We ran DFT-r2SCAN on Sr2ZnO3 (Immm) and found that its theoretical density is 5.35 g cm⁻³, its decomposition energy (negative if stable) is 90 meV/atom and its crystal binding energy relative to isolated atoms is 4.70 eV per atom.
When Li2HgGeTe4 (I-42m) is calculated with r2SCAN+rVV10, the K_0 is 31 GPa.
We ran DFT-r2SCAN on the Be2Ge2As3P (31-1) surface (C2) (remark: may be polar) and found that its surface energy per unit area is 1.1 J/m^2.
We ran DFT-r2SCAN on Nb3Pd2Te (I4/mmm) and found that its ΔE_f is -0.3 eV per atom.
When the Ir5Si4 (0001) surface (R-3m) is calculated with DFT-r2SCAN, the surface energy per unit area is 0.7 J/m^2.
When Cs9Rb10In(N3)20 (P1) is calculated with DFT-HSE06, the calculated band gap including spin-orbit coupling is 4.49 eV.
When a S-site vacancy in ordered Na0.5Li1.5S (P21/m) is calculated with the study of a defect in DD-RSH-CAM (with r2SCAN's lattice and size correction), the DD-RSH-CAM donor ionisation energy E_CBM − E_D of the anion vacancy is 2.19 eV, the defect acceptor ionization energy E_A − E_V from DD-RSH-CAM is 5.12 eV and the distance of the deepest charge transition level from the closer band edge, calculated with DD-RSH-CAM is 2.79 eV.
When Si11C13 (Cm) is calculated with DFT-HSE06, the calculated smallest valence-to-conduction band separation at the same k-point is 1.81 eV, the theoretical density is 3.20 g cm⁻³ and the decomposition energy (negative if stable) is 128 meV/atom.
When the NaHfS2 (10-10) surface (P63/mmc) is calculated with DFT-r2SCAN, the workfunction is 2.5 eV.
We ran r2SCAN+rVV10 on the NaTaN2 (001) surface (Pmmn) and found that its ionization potential (IP) is 2.2 eV.
We ran the study of a defect (r2SCAN, against HSE06's band edges, with one trapped carrier's self-interaction removed) on interstitial H in Li2Cd29Sn2Te32 (P-4m2) and found that its defect formation enthalpy at mid-gap E_F under the growth conditions most favourable to the defect is 1.34 eV.
When A15 Mo3Ir is calculated with DFT-r2SCAN, the ΔE_f is -0.1 eV per atom.
When the SrLuScGa2OS6 (11-22) surface (P312) is calculated with r2SCAN+rVV10 (remark: perhaps lowered by a distortion), the surface energy per unit area is 0.7 J/m^2.
When KCo20As6 (P-3m1) is calculated with DFT-r2SCAN, the ΔE_f is 0.0 eV per atom.
We ran DFT-r2SCAN on the (10-12) surface of Lu2Co3Ga (P63/mmc) and found that its workfunction is 3.1 eV.
We ran DFT-r2SCAN on CaMg2 (P63/mmc) and found that its K_0 is 32 GPa. Experiment gives CaMg2 (P63/mmc) a bulk modulus of 31.5 GPa (single crystal, Hill average of measured single-crystal elastic constants).
We ran DFT-r2SCAN on CsB4O6 (R-3) and found that its magnetization M is 0.0 μB per atom.
When Pb4PtIr3O14 (R-3m) is calculated with DFT-r2SCAN, the K_0 is 174 GPa.
When the Ta3VNi2 (011) surface (Fmm2) is calculated with DFT-r2SCAN, the surface energy per unit area is 2.9 J/m^2.
We ran r2SCAN+rVV10 on anilite (Cu7S4) and found that its modulus of rigidity (G) is 19 GPa and its elastic modulus is 52 GPa.
When ThOs2Si (Cmcm) is calculated with RPBE, the RPBE-calculated nitrogen adsorption energy ΔE_N* is -1.37 eV.
When Bi11PtTa3MoO28 (P1) is calculated with DFT-r2SCAN, the atomic volume is 15 Å³ per atom.
We ran r2SCAN+U on Mg2VO4 (I41/amd) and found that its modulus of rigidity (G) is 54 GPa and its elastic modulus is 146 GPa.
We ran r2SCAN+rVV10 on Y2RuTe2 (P-3m1) and found that its atomic volume is 28 Å³ per atom.
When SrSnBi2 (P4/mmm) is calculated with r2SCAN+rVV10, the theoretical density is 8.48 g cm⁻³, the decomposition energy (negative if stable) is 80 meV/atom, the crystal binding energy relative to isolated atoms is 3.09 eV per atom and the D(E_F) is 0.55 per eV per atom.
When Ba2TiO4 (P21/c) is calculated with DFT-PBEsol, the modulus of rigidity (G) is 31 GPa and the elastic modulus is 82 GPa.
We ran DFT-r2SCAN on TiTc2Al (Fm-3m) and found that its atomic volume is 14 Å³ per atom.
When TaIrSn (P42/mmc) is calculated with DFT-r2SCAN, the ΔE_f is -0.3 eV per atom.
When the magnesium aluminate (110) surface (Imma) is calculated with DFT-r2SCAN, the surface energy per unit area is 1.8 J/m^2. In experiments on MgAl2O4 (spinel, Fd-3m), the mean surface energy is 1.8 J/m² (surface enthalpy, derived indirectly, oxide melt solution calorimetry).
We ran r2SCAN+rVV10 on MgTiPt2Sb2 (I-42d) and found that its magnetization M is 0.0 μB per atom.
When a neutral Ni-site vacancy in B33 nitinol is calculated with r2SCAN with the RPA's correction, the vacancy formation energy for the most electronegative species with RPA correction is 2.07 eV.
When PdTe5 (P2/m) is calculated with r2SCAN+rVV10, the K_0 is 42 GPa.